Computed values

We ran HSE06 hybrid DFT on Cs2ZnSiO4 (No. 36) and found that its calculated band-gap energy is 5.18 eV.
When K3Cd2Bi3 (No. 63) is calculated with r2SCAN+rVV10, the average volume per atom is 34.1 A^3/atom.
When Cs2CrCl4 (No. 64) is calculated with r2SCAN meta-GGA, the maximum magnetic moment on an individual atom is 3.45 μB, the saturation magnetization is 0.21 T and the FM stabilisation energy against the most favourable competing order is 0.0 meV per magnetic atom.
When Cs8Co2Se6I3 (No. 8) is calculated with r2SCAN+rVV10, the decomposition energy (negative if stable) is 79 meV per atom and the cohesive energy E_c is 3.11 eV per atom.
When V4C2N (No. 12) (no spin) is calculated with r2SCAN meta-GGA, the formation energy from the elements is -0.82 eV per atom.
When FeSc2O4(OH) (No. 9) is calculated with r2SCAN meta-GGA, the average volume per atom is 11.5 A^3/atom.
When Na2CuO2 (No. 71) is calculated with r2SCAN meta-GGA, the net spin moment is 0.00 μ_B/atom.
We ran r2SCAN meta-GGA on HfCo3 (No. 221) and found that its maximum magnetic moment on an individual atom is 1.21 μB, its saturation magnetization is 0.64 T, its Fermi-level spin polarization magnitude is 94 % and its FM stabilisation energy against the most favourable competing order is 9 meV per magnetic atom. As measured, HfCo3 (C15, Fd-3m) has a saturation moment per atom of 0.09 μB.
When TaNb2Co2Si3 (No. 63) is calculated with DFT (PBE), the D_calc is 8.47 g/cm3, the cohesive energy E_c is 6.42 eV per atom and the density of states at the Fermi level is 0.66 per eV per atom.
When NaNiRuO4 (No. 2) is calculated with r2SCAN+U, the maximum magnetic moment on an individual atom is 1.57 μB, the saturation magnetization is 0.00 T and the FM stabilisation energy against the most favourable competing order is -95.6 meV per magnetic atom.
When zircon-type PuSiO4 is calculated with r2SCAN meta-GGA, the D_calc is 7.39 g/cm3 and the cohesive energy E_c is 6.45 eV per atom. In experiments on it, the density is 7.366 g/cm³ (α, tetragonal).
When LaPtSn (Imm2) is calculated with r2SCAN meta-GGA, the average volume per atom is 24.6 A^3/atom. In experiments on LaPtSn (Pnma), the volume is 23.63 Å³/atom (diffraction).
When PdAu3Bi2 (No. 166) is calculated with r2SCAN meta-GGA, the D_calc is 14.66 g/cm3, the decomposition energy (negative if stable) is 89 meV per atom, the cohesive energy E_c is 3.17 eV per atom and the density of states at the Fermi level is 0.52 per eV per atom.
When CoAlSb2Se6 (No. 31) is calculated with r2SCAN+rVV10, the D_calc is 5.90 g/cm3, the decomposition energy (negative if stable) is 19 meV per atom and the cohesive energy E_c is 3.52 eV per atom.
We ran GW (G0W0@r2SCAN) on Lu2NbO5(OH) (No. 9) and found that its calculated band-gap energy is 5.30 eV.
When Tb3ONSe2 (No. 12) is calculated with r2SCANh, the D_calc is 7.54 g/cm3 and the decomposition energy (negative if stable) is 2 meV per atom.
When Fe(OH)3 (No. 9) (transition: Néel) is calculated with r2SCAN+U+rVV10 fit to orders, the Curie-Weiss temperature from energy mapping is -627 K, the spin-wave bandwidth (total-energy mapping method) is 61 meV and the spin-wave velocity (total-energy mapping) is 21.9 km/s.
When CaReB4 (No. 65) is calculated with r2SCAN meta-GGA, the D_calc is 7.23 g/cm3, the cohesive energy E_c is 6.17 eV per atom and the density of states at the Fermi level is 0.12 per eV per atom.
When TiVO2 (No. 166) is calculated with r2SCAN meta-GGA, the formation energy from the elements is -2.35 eV per atom.
When NaMnF4 (No. 14) is calculated with r2SCAN+rVV10 (remark: the magnetic order is undecided), the maximum magnetic moment on an individual atom is 3.22 μB, the saturation magnetization is 0.65 T and the FM stabilisation energy against the most favourable competing order is 0.5 meV per magnetic atom. In the lab, it shows an ordered moment of 3.5 μB (for Mn, 4 K, neutron powder diffraction).
When half-Heusler LiCdP is calculated with HSE06 hybrid DFT, the calculated band-gap energy is 1.41 eV. When it is measured, the band gap is 1.3 eV (half-Heusler).
When LaIr2Si2 (P4/nmm) is calculated with r2SCAN meta-GGA, the formation energy from the elements is -1.10 eV per atom.
We ran r2SCAN+rVV10 on GdO(OH) (No. 31) and found that its net spin moment is 0.00 μ_B/atom.
We ran r2SCAN meta-GGA on NaLiMg2F6 (Pmc21) and found that its formation energy from the elements is -3.52 eV per atom.
When K2NaAg3(CN)6 (No. 162) is calculated with r2SCAN meta-GGA, the net spin moment is 0.00 μ_B/atom.
When LaMnCuGe2 (No. 119) (transition: Curie) is calculated with PBE force theorem, Monte Carlo, the Curie temperature from the magnetic force theorem is 443 K.
When SeOBr2 (No. 4) is calculated with r2SCAN+D4, the D_calc is 3.71 g/cm3 and the decomposition energy (negative if stable) is 29 meV per atom. As measured, it has a density of 3.5 g/cm³ (monoclinic).
We ran r2SCAN meta-GGA on LiTlMgTe2 (No. 119) and found that its D_calc is 5.39 g/cm3, its decomposition energy (negative if stable) is 28 meV per atom and its cohesive energy E_c is 2.84 eV per atom.
When cubic KNbO3 is calculated with r2SCAN meta-GGA, the net spin moment is 0.00 μ_B/atom.
When chalcopyrite CuBS2 is calculated with HSE06 hybrid DFT, the calculated band-gap energy is 2.76 eV. As measured, CuBS2 (I-42d) has a band gap of 3.61 eV (powder, UV-Vis diffuse reflectance).
We ran r2SCAN meta-GGA on Li5Co3O8 (No. 166) and found that its formation energy from the elements is -1.74 eV per atom.
We ran HSEsol on RbLiZn3S4 (No. 119) and found that its calculated band-gap energy is 2.37 eV.